Simulation summary

Formula  Space group  System  Method  Remark  Result  lab value
tetragonal VNi6In  P4/mmm, #123  neutral antisite In on the Ni sublattice (In_{Ni}) (next to 8 Ni and 4 V), 32-atom cell  r2SCAN-L  -  mean density of states in a window of roughly ±0.4 eV centred on EF 0.819 states/eV per atom  -
B1 HoSb (110)  -  4.3 Å film  PBEsol  -  magnetic moment per atom 1.92 μB/atom  -
orthorhombic HfSb3  Cmcm, #63  -  HISS  -  cell volume per atom 24.2 Å³/atom  -
orthorhombic KNaPdSe2  Cmc21, #36  Ag at the Pd position (AgPd), 1 in 6  r2SCAN+rVV10  -  substitutional energy 0.98 eV  -
monoclinic Ac2CoCuO6  C2/m, #12  neutral vacancy on the Cu sublattice (VCu), 40-atom cell  HSE06  doubtful  total spin moment per cell 9 μB  -
Nb3W4Mo4  -  slab model of the (100) surface, about 14 Å thick (on the ordered crystal's own axes), with Co for the outermost W  HSE06  doubtful  magnetic moment per atom 0.32 μB/atom  -
La2BiTe  R-3m  P substituting for Te, 1 in 7  HSE06  -  substitutional energy 0.12 eV  -
triclinic Y6As2PS3  P-1, #2  Br at the S position (BrS) (site 2 of 2), 1 in 9  r2SCAN+D3(BJ)-ATM  -  mean density of states in a window of roughly ±0.4 eV centred on EF 0.320 states/eV per atom  -
rhombohedral Al2PSb (11-20)  R3m, #160  8.2 Å film  HSEsol  -  calculated smallest valence-to-conduction band gap at the same k-point 1.730 eV  -
hexagonal TiCr2AlC2  P63/mmc, #194  Si at the C position (SiC), 1 in 16  r2SCAN+rVV10  -  mean density of states in a window of roughly ±0.4 eV centred on EF 0.454 states/eV per atom; spin polarization near the Fermi level 32.93 %; total spin moment per cell 29.42 μB; largest atomic spin magnetic moment 2.010 μB  -
tetragonal Ba2HfS2Se2 (100)  I4/mmm, #139  12.3 Å film  HSE06  -  calculated band-gap energy 1.50 eV  -
orthorhombic ScGaAlN3  Cmc21, #36  neutral vacancy on the Sc sublattice (VSc), 24-atom cell  r2SCAN  -  avg. 1NN radial relaxation around the defect (+ outward, − inward) 0.189 Å; largest displacement of a host atom 0.548 Å  -
K2TlVSe4  I-42m  (001) surface, 11.4 Å film  r2SCAN  -  IP 5.56 eV  -
tetragonal PdFeOTe (100)  P4/nmm, #129  7.7 Å film  CHGNet 0.3.0 (machine-learned potential)  -  γ_surf 0.39 J/m^2  -
tetragonal PbCrO4  I41/a, #88  -  OFR2  -  cell volume per atom 13.8 Å³/atom  PbCrO4 (P21/c): volume 14.62 Å³/atom (diffraction)
tetragonal La2Pt2Mg  P4/mbm, #127  -  r2SCAN  -  cell volume per atom 24.8 Å³/atom  -
orthorhombic Na2HgBr4  Cmmm, #65  -  DD-r2SCANH  -  calculated maximum bandgap in the neighbourhood of the Fermi energy 4.279 eV; calculated energy of the lowest unoccupied state relative to the highest occupied state 4.279 eV  -
NiS2  Pnnm  (100) surface, 4.5 Å film  LDA  -  vacuum work function 4.87 eV  -
MgCo3Al2  -  slab model of the (110) surface, about 8 Å thick, with Tl for the outermost Al  PBEsol  -  mean density of states in a window of roughly ±0.2 eV centred on EF 1.230 states/eV per atom; spin polarization near the Fermi level -50.56 %; largest atomic spin magnetic moment 1.182 μB  -
Y2Fe3Si  P63/mmc  (10-10) surface, 13.2 Å film  PET-OMat-S (machine-learned potential)  -  γ_surf 1.21 J/m^2  -
trigonal BaCa2Br6 (11-20)  P-31m, #162  7.4 Å film  WC  doubtful: it includes the strain energy of another functional's geometry  γ_surf 0.21 J/m^2  -
orthorhombic Ba2CdBi2  Cmc21, #36  -  PBEsol  doubtful: the gap is so narrow that the bands may be crossed or inverted  calculated smallest valence-to-conduction band gap at the same k-point 0.064 eV  -
HfRh2Al5  I4/mmm  neutral Al interstitial, 40-atom cell  LDA  -  mean density of states in a window of roughly ±0.4 eV centred on EF 0.333 states/eV per atom  -
rhombohedral Y5CN4  R-3m, #166  neutral vacancy on the Y sublattice (VY) (site 1 of 3), 30-atom cell  r2SCAN  -  avg. 1NN radial relaxation around the defect (+ outward, − inward) 0.217 Å; largest displacement of a host atom 0.217 Å  -
LaFe2Si  -  (11-20) film, about 8 Å thick (on the ordered crystal's own axes), with Mn for the outermost Fe  HSE06  -  magnetic moment per atom 1.46 μB/atom  -
K2AgCuTe2  P-6m2  Sr substituting for K, 1 in 8  HSE06  doubtful: it includes the strain energy of another functional's geometry  substitutional energy 0.44 eV  -
Mg3Sc4Hf  P4/mmm  neutral Sc-on-Mg antisite (site 1 of 2), 32-atom cell  PBEsol  -  mean density of states in a window of roughly ±0.4 eV centred on EF 1.193 states/eV per atom  -
InAlSe2  P-1  (010) surface, 20.2 Å film  PBEsol  -  electron affinity χ 4.22 eV  -
monoclinic Al2Cu (010)  P21/m, #11  5.6 Å film  PBEsol  -  mean density of states in a window of roughly ±0.2 eV centred on EF 0.402 states/eV per atom  -
AlAsSe3  C2/m  neutral Al vacancy, 30-atom cell  HSE06+D3(BJ)  doubtful: a hybrid seldom loses a moment, so this one has probably kept a false state from its start  calculated maximum bandgap in the neighbourhood of the Fermi energy 1.432 eV; calculated energy of the lowest unoccupied state relative to the highest occupied state 0.000 eV; total spin moment per cell 0.000 μB; largest atomic spin magnetic moment 0.001 μB  -
tetragonal MgHfSb  P4/nmm, #129  -  r2SCAN  -  mean density of states in a window of roughly ±0.2 eV centred on EF 0.284 states/eV per atom  -
Pd12AuIn3  P4/mmm  neutral Pd vacancy (site 5 of 5), 32-atom cell, from the pure elements  rev-vdW-DF2  doubtful: it includes the strain energy of another functional's geometry  E_form 1.03 eV  -